Simulation summary

Formula & Symmetry & Case & Theory & Remark & Result & experimental value \\
\hline
Al6P5As & P-4m2 & -1.6% uniaxial strain along [001] & PET-MAD-S 1.6 (machine-learned potential) & - & mean lattice thermal conductivity at 300 K 57.24 W/(m K); lattice thermal conductivity across the c axis at 300 K 67.12 W/(m K); lattice thermal conductivity along the c axis at 300 K 37.49 W/(m K); mean lattice thermal conductivity at 300 K with a single isotope of each element 57.24 W/(m K) & - \\
cubic perovskite potassium zinc fluoride & - & - & PET-MAD-S 1.6 (machine-learned potential) & - & mean lattice thermal conductivity at 300 K 3.451 W/(m K); mean lattice thermal conductivity at 300 K with a single isotope of each element 3.463 W/(m K) & thermal conductivity = 5.5 W/(m K) (295 K) \\
pretulite (scandium phosphate) & - & - & DFT (r2SCAN) & - & mean lattice thermal conductivity at 300 K 17.73 W/(m K); lattice thermal conductivity across the c axis at 300 K 15.03 W/(m K); lattice thermal conductivity along the c axis at 300 K 23.15 W/(m K); mean lattice thermal conductivity at 300 K with a single isotope of each element 17.77 W/(m K) & - \\
monoclinic gallium oxide & - & -0.8% axial strain in the [100] direction & DFT (r2SCAN) & - & mean lattice thermal conductivity at 300 K 17.91 W/(m K); mean lattice thermal conductivity at 300 K with a single isotope of each element 18.10 W/(m K) & unstrained Ga2O3 (β, C2/m): thermal conductivity = 21 W/(m K) \\
ZnMgO$_2$ & I4$_1$/amd & under an applied pressure of 2.5 GPa & PET-OMAD-S (machine-learned potential) & - & mean lattice thermal conductivity at 300 K 13.55 W/(m K); lattice thermal conductivity across the c axis at 300 K 13.44 W/(m K); lattice thermal conductivity along the c axis at 300 K 13.78 W/(m K); mean lattice thermal conductivity at 300 K with a single isotope of each element 13.74 W/(m K) & - \\
Al$_2$InPAs$_2$ & I$\bar{4}$m2 & -1% axial strain in the [110] direction & PET-MAD-S 1.6 (machine-learned potential) & - & mean lattice thermal conductivity at 300 K 21.18 W/(m K); lattice thermal conductivity across the c axis at 300 K 24.69 W/(m K); mean lattice thermal conductivity at 300 K with a single isotope of each element 21.22 W/(m K) & - \\
InGa3As4 & P3m1 & - & PET-MAD-S 1.6 (machine-learned potential) & - & mean lattice thermal conductivity at 300 K 18.89 W/(m K); lattice thermal conductivity across the c axis at 300 K 21.15 W/(m K); lattice thermal conductivity along the c axis at 300 K 14.35 W/(m K); mean lattice thermal conductivity at 300 K with a single isotope of each element 19.14 W/(m K) & - \\
HgCuAgGeS$_4$ & I$\bar{4}$ & - & DFT-PBEsol & doubtful & mean lattice thermal conductivity at 300 K 1.185 W/(m K); lattice thermal conductivity along the c axis at 300 K 0.926 W/(m K); mean lattice thermal conductivity at 300 K with a single isotope of each element 1.190 W/(m K) & - \\
MgS & P42/mnm & - & PET-OMat-S+D3(BJ) (machine-learned potential) & - & mean lattice thermal conductivity at 300 K 12.58 W/(m K); lattice thermal conductivity across the c axis at 300 K 11.50 W/(m K); lattice thermal conductivity along the c axis at 300 K 14.74 W/(m K); mean lattice thermal conductivity at 300 K with a single isotope of each element 12.86 W/(m K) & - \\
Al$_3$InP$_4$ & P$\bar{4}$m2 & under an applied pressure of 0.5 GPa & PET-OMat-S+D3(BJ) (machine-learned potential) & - & mean lattice thermal conductivity at 300 K 27.90 W/(m K); lattice thermal conductivity across the c axis at 300 K 33.68 W/(m K); lattice thermal conductivity along the c axis at 300 K 16.33 W/(m K); mean lattice thermal conductivity at 300 K with a single isotope of each element 27.95 W/(m K) & - \\
tungsten dinitride & Fd$\bar{3}$m & biaxially strained by +2.4% in the (001) plane & PET-OMAD-S (machine-learned potential) & - & mean lattice thermal conductivity at 300 K 4.814 W/(m K); lattice thermal conductivity across the c axis at 300 K 5.069 W/(m K); lattice thermal conductivity along the c axis at 300 K 4.304 W/(m K); mean lattice thermal conductivity at 300 K with a single isotope of each element 4.821 W/(m K) & - \\
ZnMg$_3$O$_4$ & P$\bar{6}$m2 & under an applied pressure of 1.5 GPa & PET-MAD-S 1.6 (machine-learned potential) & - & mean lattice thermal conductivity at 300 K 33.95 W/(m K); lattice thermal conductivity across the c axis at 300 K 29.12 W/(m K); lattice thermal conductivity along the c axis at 300 K 43.62 W/(m K); mean lattice thermal conductivity at 300 K with a single isotope of each element 35.69 W/(m K) & - \\
B7N4P3 & I-4m2 & at 3 GPa & PET-OMAD-S (machine-learned potential) & - & mean lattice thermal conductivity at 300 K 129.1 W/(m K); lattice thermal conductivity across the c axis at 300 K 156.1 W/(m K); mean lattice thermal conductivity at 300 K with a single isotope of each element 141.3 W/(m K) & - \\
indium antimonide-I & - & biaxially strained by +1.5% in the (111) plane & PET-OMat-S (machine-learned potential) & - & mean lattice thermal conductivity at 300 K 10.54 W/(m K); lattice thermal conductivity across the c axis at 300 K 10.85 W/(m K); lattice thermal conductivity along the c axis at 300 K 9.921 W/(m K); mean lattice thermal conductivity at 300 K with a single isotope of each element 10.59 W/(m K) & unstrained InSb (F-43m): thermal conductivity = 0.17 W/(cm K) (273 K); unstrained InSb (cubic, F-43m): thermal conductivity = 0.17 W/(cm K) (300 K); unstrained InSb (zincblende, F-43m): thermal conductivity = 18 W/(m K) (298 K) \\
CZTS & I$\bar{4}$ & - & PET-OMat-S (machine-learned potential) & - & mean lattice thermal conductivity at 300 K 7.754 W/(m K); lattice thermal conductivity across the c axis at 300 K 7.829 W/(m K); lattice thermal conductivity along the c axis at 300 K 7.604 W/(m K); mean lattice thermal conductivity at 300 K with a single isotope of each element 7.829 W/(m K) & thermal conductivity = 5.1 W/(m K) (single crystal, 295 K, 3-omega method), thermal conductivity = 4.72 W/(m K) (300 K) \\
wurtzite magnesium oxide & - & - & DFT (r2SCAN) & - & mean lattice thermal conductivity at 300 K 111.2 W/(m K); lattice thermal conductivity across the c axis at 300 K 102.9 W/(m K); lattice thermal conductivity along the c axis at 300 K 127.9 W/(m K); mean lattice thermal conductivity at 300 K with a single isotope of each element 123.8 W/(m K) & MgO (Fm-3m): thermal conductivity = 38 W/(m K) (ceramic, 298 K); MgO (cubic, Fm-3m): thermal conductivity = 36 W/(m K) \\
InAlSb$_2$ & P$\bar{4}$m2 & - & PET-MAD-S 1.6+D3(BJ) (machine-learned potential) & - & mean lattice thermal conductivity at 300 K 13.18 W/(m K); lattice thermal conductivity across the c axis at 300 K 13.79 W/(m K); lattice thermal conductivity along the c axis at 300 K 11.96 W/(m K); mean lattice thermal conductivity at 300 K with a single isotope of each element 13.25 W/(m K) & - \\
Hg3Zn2Te5 & R3m & - & DFT-PBEsol & doubtful & mean lattice thermal conductivity at 300 K 1.439 W/(m K); lattice thermal conductivity along the c axis at 300 K 0.870 W/(m K); mean lattice thermal conductivity at 300 K with a single isotope of each element 1.452 W/(m K) & - \\
TiZrSi$_2$O$_8$ & I$\bar{4}$m2 & - & DFT-PBEsol & - & mean lattice thermal conductivity at 300 K 9.919 W/(m K); lattice thermal conductivity across the c axis at 300 K 9.665 W/(m K); lattice thermal conductivity along the c axis at 300 K 10.43 W/(m K); mean lattice thermal conductivity at 300 K with a single isotope of each element 9.993 W/(m K) & - \\
CdLiCsS$_2$ & I$\bar{4}$m2 & - & DFT (r2SCAN) & - & mean lattice thermal conductivity at 300 K 1.468 W/(m K); lattice thermal conductivity across the c axis at 300 K 1.753 W/(m K); lattice thermal conductivity along the c axis at 300 K 0.898 W/(m K); mean lattice thermal conductivity at 300 K with a single isotope of each element 1.479 W/(m K) & - \\
HgCd$_2$S$_2$Se & Imm2 & - & DFT-PBEsol & doubtful: two programs disagree under PBEsol & mean lattice thermal conductivity at 300 K 2.242 W/(m K); mean lattice thermal conductivity at 300 K with a single isotope of each element 2.264 W/(m K) & - \\
wurtzite boron phosphide & - & - & DFT-PBEsol & - & mean lattice thermal conductivity at 300 K 433.5 W/(m K); lattice thermal conductivity across the c axis at 300 K 461.2 W/(m K); lattice thermal conductivity along the c axis at 300 K 378.0 W/(m K); mean lattice thermal conductivity at 300 K with a single isotope of each element 472.9 W/(m K) & BP (F-43m): thermal conductivity = 490 W/(m K), thermal conductivity = 490 W/(m K) (295 K, time-domain thermoreflectance), thermal conductivity = 350 W/(m K) (300 K) \\
AlSBr & P3m1 & - & PET-OMat-S+D3(BJ) (machine-learned potential) & - & mean lattice thermal conductivity at 300 K 3.835 W/(m K); lattice thermal conductivity across the c axis at 300 K 4.973 W/(m K); lattice thermal conductivity along the c axis at 300 K 1.557 W/(m K); mean lattice thermal conductivity at 300 K with a single isotope of each element 3.850 W/(m K) & - \\
Zn$_3$HgS$_4$ & Amm2 & - & PET-OMAD-S (machine-learned potential) & - & mean lattice thermal conductivity at 300 K 3.893 W/(m K); mean lattice thermal conductivity at 300 K with a single isotope of each element 4.030 W/(m K) & - \\